First-principles data

[LDA (VWN)] Pt3Fe (#65), +4.5% biaxial strain in the (001) plane: net magnetic moment μ = 0.98 μB/atom; vs expt.: unstrained Fe0.25Pt0.75 (alloy, Fm-3m): saturation moment per atom = 0.94 μB (4.2 K, magnetization)
[PET-OMat-S (machine-learned potential)] Li3PS4 (#121), +2% uniaxial strain along [110] (remark: without LO-TO splitting): highest optical phonon frequency at Γ = 513 cm^-1